Calculated properties

r2SCAN run on Mo1 Ti2(001) surface (I4/mmm, no. 139), film 4.7 angstroms in thickness finished: workfunction = 3.4 eV
SG4 run on Ga2 Pd2 Pt1 Rh1, thin film exposing the (110) face, film thickness ~7 Å, plane indexed on the ordered lattice finished: workfunction = 4.6 eV
PBEsol run on TaPt (P4/mmm), (110) surface, 9.9 Å film finished: surface energy γ = 2.9 J/m2
HSE06 run on As2 Sb1 Sn4(101) surface (I-42m, no. 121), film 10.5 angstroms in thickness finished: workfunction = 4.4 eV
PET-OMAD-S (machine-learned potential) run on Ag2 Hg1 Se3 Si1 Te1 (Cm, no. 8) (remark: without LO-TO splitting) finished: maximum zone-center phonon frequency (no LO-TO splitting) = 390 cm⁻¹
r2SCAN+rVV10 run on Na2CaPbCl6 (R3), Se substituting for Cl (site 2 of 2), 1 in 18 finished: substitutional energy = 3.1 eV
HSE06 run on Be2Re (P63/mmc), (10-10) surface, 3.8 Å film (remark: doubtful: it includes the strain energy of another functional's geometry) finished: surface energy γ = 4.0 J/m2
PBEsol run on Sc4SeS3 (P63/mmc), neutral S vacancy (site 2 of 2), 48-atom cell finished: near-Fermi-level density of states (DOS, window half-width ≈ 0.4 eV) = 0.469 states/eV per atom
PBEsol run on Ni1 O6 Y2 Zn1 (R-3, no. 148), Al_{Zn}, 1 in every 4 substituted finished: cell spin magnetic moment = 1 μ_B, maximum local spin moment = 0.251 μ_B
PBEsol run on Cu4 Si4 Ti3 (Immm, no. 71) finished: formation enthalpy = -0.5 eV atom⁻¹
HSE06 run on B2 Li2 S5 (Cmcm, no. 63) finished: calculated max. energy gap near EF = 3.354 eV, calculated gap between the highest occupied and lowest unoccupied levels = 3.354 eV
r2SCAN run on Co4 Mn1 Ni4 (I4/mmm, no. 139) finished: near-Fermi-level density of states (DOS, window half-width ≈ 0.2 eV) = 0.910 states/eV per atom, spin polarization P close to the Fermi level = -69.50 %, Voigt–Reuss–Hill shear modulus = 89.81 GPa, E_Hill = 234.2 GPa, elastic stiffness constant C11 = 347.0 GPa, elastic stiffness constant C12 = 70.58 GPa
MS-PBEl run on Ca3Ag2Al9 (C2/m), neutral N interstitial, 28-atom cell finished: near-Fermi-level density of states (DOS, window half-width ≈ 0.4 eV) = 0.249 states/eV per atom
PBEsol run on Ga2 Ni1 Rh3 (P-3m1, no. 164) finished: calculated band gap Eg = 0.0 eV
SCAN+rVV10 run on NiAs-type PdTe(10-10) surface, film 3.6 angstroms in thickness finished: calculated band gap Eg = 0.0 eV [lab value: bulk PdTe (P63/mmc): band gap = 0 eV (a metal, no gap)]
TASK run on Te2Se (R3m), sheet, 1 layer finished: effective mass of electrons = 0.14 m_0
HSE06 run on In3 Ti4, thin film exposing the (0001) face, ~12 Å thick ({0001} of the parent hexagonal lattice), outermost In replaced by Zn finished: workfunction = 4.0 eV
PBEsol run on Si3 Sn2 (I-4m2, no. 119), Bi_{Sn} (site 2 of 3), 1 in every 12 substituted finished: substitutional energy = 1.0 eV
r2SCAN+rVV10 run on Ag1 Ba1 Mg2 Si1 (Fmm2, no. 42) finished: near-Fermi-level density of states (DOS, window half-width ≈ 0.4 eV) = 0.424 states/eV per atom
PET-OMat-S (machine-learned potential) run on Cs2 Ni1 Pt2 Se4 (Fmmm, no. 69), Cu_{i}^{0}, 36-atom supercell, elemental reference states finished: energy of formation = 1.6 eV
MVS run on Br2 Ca1 Hg1(11-20) surface (R-3m, no. 166), film 10.4 angstroms in thickness finished: E_vac − E_CBM = 2.3 eV
MACE-MPA-0 (machine-learned potential) run on TiVGe (Pnma), (100) surface, 13.2 Å film finished: surface energy γ = 2.3 J/m2
PBEsol run on Ag1 Ni2 Zr2 (P4/mbm, no. 127) finished: near-Fermi-level density of states (DOS, window half-width ≈ 0.2 eV) = 0.746 states/eV per atom, Voigt–Reuss–Hill shear modulus = 55.64 GPa, E_Hill = 148.5 GPa, elastic stiffness constant C11 = 219.2 GPa, elastic stiffness constant C12 = 105.8 GPa, elastic stiffness constant C13 = 126.0 GPa
PBEsol run on Ge1 Ti2, thin film exposing the (10-10) face, thickness ~12 Å, W replacing the outermost Ti atoms finished: average nearest-neighbor distance ⟨dNN⟩ = 2.553 Å, thickness between the outermost atoms = 10.47 Å, nearest-neighbour separation between a substitutional atom and the host film = 2.454 Å